Simulation summary

crystal & space group & system & functional & remark & calculated band gap [eV] & measured \\
\hline
Fe0.75Ni0.25MoO4 & P2/c, No. 13 & randomly substituted solid solution & HSE06 hybrid DFT & - & 1.57 & - \\
Sr2V0.625Ti0.375O4 & I4/mmm, No. 139 & randomly substituted solid solution & HSE06 hybrid DFT & - & 2.54 & - \\
AgAlSe1.25S0.75 & I-42d, No. 122 & randomly substituted solid solution & HSE06 hybrid DFT & - & 2.55 & - \\
YInO3 & Ia-3 & random alloy & HSE06 hybrid DFT & - & 3.82 & undoped YInO3 (P63cm): band gap = 3.8 eV (powder, diffuse reflectance edge) \\
Sc3AsS2 & P-3m1 & - & r2SCAN meta-GGA & - & 0.00 & - \\
BeSe0.246Te0.754 & F-43m, No. 216 & randomly substituted solid solution & HSE06 hybrid DFT & - & 2.74 & - \\
PbS0.886Te0.114 & Fm-3m, No. 225 & randomly substituted solid solution & HSE06 hybrid DFT & - & 0.85 & - \\
Zn0.743Hg0.257Se & F-43m, No. 216 & randomly substituted solid solution & HSE06 hybrid DFT & - & 1.60 & - \\
Bi0.25Lu0.75VO4 & I4_1/a, No. 88 & randomly substituted solid solution & HSE06 hybrid DFT & - & 3.68 & - \\
Cu2CdSn0.333Ge0.667Se4 & I-42m, No. 121 & randomly substituted solid solution & HSE06 hybrid DFT & - & 0.78 & - \\
Mo0.5V0.5P4 & C2/c, No. 15 & randomly substituted solid solution & HSE06 hybrid DFT & - & 0.98 & - \\
Cu0.25Ag0.75AlS2 & I-42d & random alloy & HSE06 hybrid DFT & - & 2.97 & - \\
AgAlS0.75Te1.25 & I-42d, No. 122 & randomly substituted solid solution & HSE06 hybrid DFT & - & 1.95 & - \\
Sr0.75Ca0.25V4O9 & P4/n, No. 85 & randomly substituted solid solution & HSE06 hybrid DFT & - & 3.99 & - \\
SrV3O7 & Pnma & - & r2SCAN+U & - & 2.24 & - \\
Gd1.25La0.75O3 & Ia-3, No. 206 & randomly substituted solid solution & HSE06 hybrid DFT & - & 4.96 & - \\
Al4Ba2CuIr & Amm2, No. 38 & - & r2SCAN meta-GGA & - & 0.00 & - \\
ZnSe0.622Te0.378 & F-43m, No. 216 & randomly substituted solid solution & HSE06 hybrid DFT & - & 2.14 & - \\
In0.5Ga1.5O3 & R-3c & random alloy & HSE06 hybrid DFT & - & 3.82 & In0.5Ga1.5O3 (alloy, monoclinic beta-Ga2O3 type (dominant), C2/m): band gap = 4.55 eV (film) \\
CdSi0.75Sn0.25As2 & I-42d, No. 122 & randomly substituted solid solution & HSE06 hybrid DFT & - & 1.15 & - \\
Ti0.881Sn0.119O2 & P4_2/mnm, No. 136 & randomly substituted solid solution & HSE06 hybrid DFT & - & 3.54 & - \\
LuCr0.75V0.25O3 & Pnma, No. 62 & randomly substituted solid solution & HSE06 hybrid DFT & - & 3.05 & - \\
ZrSe1.519Te0.481 & P-3m1, No. 164 & randomly substituted solid solution & HSE06 hybrid DFT & - & 0.63 & - \\
BaCo0.75Cr0.25P2O7 & P-1, No. 2 & randomly substituted solid solution & HSE06 hybrid DFT & - & 3.49 & - \\
GaSe0.636Te0.364 & P6_3/mmc, No. 194 & randomly substituted solid solution & HSE06 hybrid DFT & - & 1.56 & - \\
ordered Sn0.25Ge0.75Te & Pmmm, No. 47 & - & r2SCAN+rVV10 & - & 0.00 & - \\
La1.5Gd0.5O3 & Ia-3 & random alloy & HSE06 hybrid DFT & - & 4.94 & - \\
CuB0.25In0.75Se2 & I-42d, No. 122 & randomly substituted solid solution & HSE06 hybrid DFT & - & 1.06 & - \\
vanadia (V2O5) & P2_1/c, No. 14 & - & r2SCAN+rVV10 & - & 2.08 & V2O5 (Pmmn): band gap = 2.17 eV \\
ordered Hf0.5Zr0.5Bi2 & P2/m, No. 10 & - & r2SCAN+rVV10 & - & 0.00 & - \\
CdGeP0.75As1.25 & I-42d, No. 122 & randomly substituted solid solution & HSE06 hybrid DFT & - & 0.94 & - \\
Pb0.257Zn0.743Se & F-43m, No. 216 & randomly substituted solid solution & HSE06 hybrid DFT & The cell didn't keep the structure that is given, since its atoms moved up to 1.6 Å from their sites and it was strained by 9%, so its values are those of a distorted form & 1.84 & - \\